Sc3Ni2Hg [P4/mmm, No. 123], constrained to the Sc3Ni2Zn lattice by LDA (VWN) => DOS within ~0.2 eV of EF 0.746 states/eV per atom
W2ZnO4 [Fd-3m, No. 227] by MS-B86bl => DOS within ~0.4 eV of EF 0.393 states/eV per atom
InRh2NiC [P4/mmm, No. 123] by SCAN+rVV10 => formation energy -0.12 eV atom⁻¹
AuHg2InTe4 [I-42m] by PBEsol => volume per atom 33.6 A^3/atom
ZrVGe [P4/nmm, No. 129] by PET-OMat-S (machine-learned potential) => volume per atom 17.0 A^3/atom
Al3BN4 [P-43m, No. 215] by DD-RSH-CAM => calculated minimum direct energy gap 5.569 eV
Mo3Al [Immm, No. 71] by r²SCAN => formation energy -0.11 eV atom⁻¹
MgPt2Sn [I4/mmm, No. 139] by optB88-vdW => volume per atom 17.3 A^3/atom
Pt3Ag [P-6m2] by TM => volume per atom 15.4 A^3/atom [experiment: Pt3Ag (Pm-3m): volume = 14.83 Å³/atom (diffraction)]
CaVO3 [Cmcm, No. 63] by HSE06 => largest atomic spin magnetic moment 0.788 μ_B
Ga2AlN2P [Cm, No. 8] by r²SCAN => bulk modulus B0 148 GPa
Sn3GeO8 [P-4m2, No. 115], pressure: 10 GPa by DD-r2SCANH => calculated electronic band gap 4.69 eV
CdSnPAs [I212121, No. 24] by HSE06 => calculated electronic band gap 0.73 eV
TiNi6P4 [P-6m2] by HSE06 (remark: doubtful: it includes the strain energy of another functional's geometry) => formation energy -0.65 eV atom⁻¹
tetragonal SrMoO4, +0.75% isotropic strain within the (001) plane by PBEsol => calculated minimum direct energy gap 3.710 eV
CdCN2 [R-3m, No. 166], under uniaxial strain of +0.75% in the [11-20] direction by PBEsol => volume per atom 13.1 A^3/atom [experiment: unstrained CdCN2 (R-3m): volume = 13.10 Å³/atom (diffraction)]
CaB2SiO6 [R-3, No. 148] by PBEsol => c33 169.3 GPa, c44 51.24 GPa, VRH Poisson's ratio 0.272, longitudinal sound speed in the polycrystalline material 8.792 km s⁻¹, polycrystalline shear wave velocity 4.917 km s⁻¹, Debye temperature from elastic constants 772.1 K
Ba2CaZn3O3S3 [R3, No. 146] by HSE06 => calculated minimum direct energy gap 3.648 eV
HgZn3SeTe3 [R3m, No. 160], pressure: 3 GPa by PBEsol => minimum optical phonon frequency ω_min at the Γ point (imaginary modes negative) 16.56 cm-1
As3GaN4 [P3m1, No. 156] by PBEsol (remark: without LO-TO splitting) => highest optical phonon frequency at Γ 574 cm-1
Li2CS3 [P21/m, No. 11] by vdW-DF2 => volume per atom 20.7 A^3/atom
Lu2Ge2O7 [C2/m, No. 12], constrained to the Sc2Ge2O7 lattice by r²SCAN => calculated electronic band gap 4.66 eV
C7Ge4Si [P3m1, No. 156] by LDA => volume per atom 11.0 A^3/atom
Pt2Te2Cl3F [P1, No. 1] by rVV10 (remark: doubtful) => orientationally averaged effective hole mass (harmonic average) 1.117 m_e